[GW (G₀W₀@PBEsol)] LiNbO3-type magnesium metasilicate: computed bandgap energy = 8.2 eV; vs measured: MgSiO3 (enstatite, Pbca): band gap 8.8 eV (300 K, normal-incidence specular reflectance)
[DFT (LDA)] NiCo2Si6 (110) surface in Immm, orthorhombic, 12.2 Å thick layer: computed bandgap energy = 0.0 eV
[DFT-PBE] Au2Na2TeSe in Amm2, orthorhombic: formation energy from the elements = -0.5 eV atom⁻¹
[DFT-PBEsol] SnTa3 in Pm-3n, cubic (remark: doubtful): DOS within ~0.4 eV of EF = 0.909 states/eV per atom
[DFT-PBEsol] CuCa2O2Br2, nanosheet: a = 3.817 Å, vertical distance between the top and bottom atoms = 5.951 Å
[rev-vdW-DF2] MoSeTe in P63mc, hexagonal, nanosheet, number of layers: 1: mean nearest-neighbour (NN) spacing = 2.610 Å, vertical distance between the top and bottom atoms = 3.495 Å, a = 3.421 Å
[rev-vdW-DF2] diamond cubic Si in Fd-3m, (110) surface, 9.6 Å film, hydrogen-capped: CBM depth below vacuum = 3.8 eV
[DFT (LDA)] In in I4/mmm, Mg substituting for In, 1 in 27 (remark: doubtful: it includes the strain energy of another functional's geometry): substitution energy = -0.2 eV
[DFT (LDA)] Ga2Cu, (110) film, about 10 Å thick, with Co for the outermost Ga: DOS within ~0.2 eV of EF = 0.904 states/eV per atom, spin polarization around the Fermi energy = -57.91 %, max. atomic spin moment ms = 1.449 μB
[DFT-PBE] wurtzite aluminum phosphide (10-10) surface, 16.7 Å thick layer (remark: doubtful: it includes the strain energy of another functional's geometry): surface energy per unit area = 0.8 J/m²
[PBE+D3(BJ)] SnTiS3Se in P3m1, trigonal, sulfur-site arsenic (As_{S}) (site 1 of 3), 16.7% As doping: computed occupied-unoccupied gap = 0.000 eV
[MACE-MPA-0 (machine-learned potential)] 3R-niobium disulfide, nanosheet, number of layers: 1 (remark: doubtful: it includes the strain energy of another functional's geometry): formation energy from the elements = -1.0 eV atom⁻¹
[DFT-PBEsol] Ti4C3N in R-3m, rhombohedral, neutral nitrogen-site vacancy (V_{N}), 32 atoms per supercell: mean outward NN displacement Δr around the defect = 0.059 Å, largest displacement of a host atom = 0.062 Å
[DFT (LDA)] B4Sb3As in P-43m, cubic: computed bandgap energy = 0.8 eV
[PBE0@PBE] AlGaIn2As3P (010) surface in Cm, monoclinic, 10.3 Å thick layer: computed bandgap energy = 2.1 eV
[PET-OMat-S (machine-learned potential)] CdPbTe2 in R-3m, rhombohedral: elastic constant C44 = 16.43 GPa
[DFT-PBEsol] Al2GaN3 in P3m1, trigonal: a = 3.124 Å, cell length c = 7.650 Å, crystal density = 4.256 g cm⁻³, mean nearest-neighbour (NN) spacing = 1.901 Å, minimum atomic pair distance r_min = 1.887 Å
[DFT-PBE] cubic barium fluoride (111) surface, 14.4 Å thick layer: IP = 7.2 eV
[DFT-HSE06] CaAl2Si2-type Cd2BaAs2: computed minimum direct band gap = 0.886 eV; vs measured: band gap 0.73 eV (powder, photoluminescence)
[DFT-PBE] Ge3SeS5 in C2: average distance between Se and its 2 nearest neighbours = 2.391 Å, average distance between S and its 2 nearest neighbours = 2.250 Å
[PBE+D3] Cd3SSeTe in Cm, (010) surface, 8.7 Å film (remark: doubtful: it includes the strain energy of another functional's geometry): surface energy per unit area = 0.4 J/m²
[DFT-PBE] MgC2 (magnesium acetylide) in I4/mmm, tetragonal, (001)-oriented surface, 11.2 Å thick layer: CBM depth below vacuum = 4.5 eV
[DFT-PBEsol] rock salt calcium telluride (110) surface in Fm-3m, cubic, 4.5 Å thick layer: IP = 4.8 eV
[DFT-PBE] GeSi11 in P3m1, trigonal, silicon-site boron (B_{Si}) (site 9 of 11), substitution level 1/44: a = 3.846 Å, cell length c = 19.07 Å, avg. dopant–NN distance (4 neighbors) = 2.109 Å, ΔV_atom/V_atom = -1.937 %
[DFT-PBEsol] Ga2CO in P3m1, trigonal, carbon-site nitrogen (N_{C}), substitution level 1/9: DOS within ~0.4 eV of EF = 0.073 states/eV per atom
[vdW-DF-cx] In3GaPSb3 in Amm2: average volume per atom = 32 Å^3/atom
[DFT-PBE] B1 lithium hydride (110) surface, 12.6 Å thick layer: IP = 4.3 eV
[rev-vdW-DF2] TiNbB2 in Amm2, neutral Nb vacancy, 28-atom cell: DOS within ~0.4 eV of EF = 0.486 states/eV per atom
[AM05] rutile TiO2 in P42/mnm, V substituting for Ti, 1 in 8 (remark: doubtful: it includes the strain energy of another functional's geometry): substitution energy = 2.4 eV
[DFT-PBE] ordered Cs0.5Rb0.5H (11-20) surface in R-3m, rhombohedral, 4.4 Å thick layer: surface energy per unit area = 0.2 J/m²
[DFT-r2SCAN] Sn2SSe in Pmc21 (remark: doubtful: it includes the strain energy of another functional's geometry): formation energy from the elements = -0.5 eV atom⁻¹
[DFT-PBEsol] CaSi (calcium monosilicide), thin (001)-oriented layer, ≈10 Å thick, Ca → Sr substitution at the outermost Ca sites: mean nearest-neighbour (NN) spacing = 2.731 Å, vertical distance between the top and bottom atoms = 8.550 Å, substituent–host nearest-neighbor distance in the film = 3.125 Å